Computed values

formula, space group, case, theory, result, observed
rhombohedral BiPPbSn, R3m, -, GGA-PBE, electronic DOS in a window of about ±0.2 eV centered on the Fermi energy 0.415 states/eV per atom; avg. Fermi velocity vF 6.978 10⁵ m/s, -
hexagonal ordered Ta0.5Nb0.5N, P-6m2, [0001] axis strained uniaxially by +2%, GGA-PBE, electronic DOS in a window of about ±0.2 eV centered on the Fermi energy 0.053 states/eV per atom; E(ε) − E(0) 9.474 meV/atom; uniaxial stress σ (positive in tension) 14.22 GPa, -
tetragonal NbO6Sr2Zr, I4/m, -, LDA, electronic DOS in a window of about ±0.2 eV centered on the Fermi energy 0.222 states/eV per atom, -
cubic Cu, Fm-3m, pressure: 3 GPa, GGA-PBEsol, electronic DOS in a window of about ±0.2 eV centered on the Fermi energy 0.293 states/eV per atom; avg. Fermi velocity vF 11.03 10⁵ m/s; melting temperature 1530 K, Cu (Fm-3m) at ambient pressure: melting point = 1356 K (secondary reference point)